crystal & space group & system & functional & remark & result & measured \\
\hline
NiAs-type AlP & P63/mmc & neutral Al vacancy, 72-atom cell & r²SCAN & - & DOS near E$_{F}$ (about ±0.4 eV) 0.239 states/eV per atom & - \\
BaRhCoSn$_{2}$ & No. 129 & - & BEEF-vdW & - & DOS near E$_{F}$ (about ±0.4 eV) 0.896 states/eV per atom & - \\
MgO & P63mc & (10-10) surface, 11.3 Å film & HSE03 & doubtful: it includes the strain energy of another functional's geometry & specific surface energy 1.57 J/m2 & MgO (Fm-3m): mean surface energy = 1 J/m² (298 K, in vacuum or inert gas) \\
Pr$_{2}$CuO$_{4}$ (praseodymium cuprate) & No. 139 & - & PBEsol+SOC & - & DOS near E$_{F}$ (about ±0.2 eV) 1.930 states/eV per atom; highest spin moment of any atom 1.640 μ_B; highest atom-resolved orbital moment m$_{L}$ in absolute value 1.349 μ_B & ordered moment = 0.4 μB (for Cu, neutron scattering) \\
Ti$_{2}$Pt$_{6}$CuAg$_{3}$ & No. 8 & - & r²SCAN & - & E$_{f}$ -0.47 eV atom⁻¹ & - \\
ZrTe5 & Cmcm & Co substituting for Zr, 1 in 6 & optB88-vdW & doubtful: it includes the strain energy of another functional's geometry & ΔE$_{sub}$ 4.83 eV & - \\
MnCuGa & P63/mmc & (10-10) surface, 10.6 Å film & GGA-PBEsol & - & workfunction 4.73 eV & - \\
Nb$_{3}$B$_{2}$ & No. 127 & Ga atom occupying a Nb lattice site (12-fold site), 1 in 18 & r²SCAN & - & lattice parameter a 6.186 Å; c 3.290 Å; average distance from the dopant site to its 12 nearest neighbors 2.734 Å; relative variation of the volume per atom -0.799 % & - \\
W2Pt3Pd & Pmm2 & - & HSE & - & theoretical electronic band gap 0.00 eV & - \\
Hf$_{3}$Mn$_{2}$Pd(1 1 0) slab & No. 123 & 9.0 Å film & BEEF-vdW & - & DOS near E$_{F}$ (about ±0.2 eV) 1.028 states/eV per atom; spin polarization P close to the Fermi level -14.41 % & - \\
MgTe (magnesium telluride) & No. 59 & - & HSE & - & atomic volume 36.3 Å^3/atom & MgTe (P63mc): volume = 33.00 Å³/atom (diffraction) \\
IrSnTe4 & C2/m & (010) surface, 4.1 Å film & optB88-vdW & - & DOS near E$_{F}$ (about ±0.2 eV) 0.528 states/eV per atom & - \\
GeSb$_{2}$Se$_{2}$Te$_{2}$ & No. 8 & As atom occupying a Te lattice site (next to 3 Sb), 1 in 12 & PET-OMat-S (machine-learned potential) & doubtful: it includes the strain energy of another functional's geometry & ΔE$_{sub}$ 0.19 eV & - \\
La$_{2}$PdO$_{2}$(1 0 0) slab & No. 139 & 7.9 Å film & AM05 & - & electron affinity 1.83 eV & - \\
Y$_{2}$ScHf$_{3}$Ir$_{6}$ & No. 71 & - & HSE & - & atomic volume 17.9 Å^3/atom & - \\
MgRh$_{2}$Si & No. 225 & - & LDA & - & DOS near E$_{F}$ (about ±0.2 eV) 0.353 states/eV per atom; average v$_{F}$ 4.348 10⁵ m/s & - \\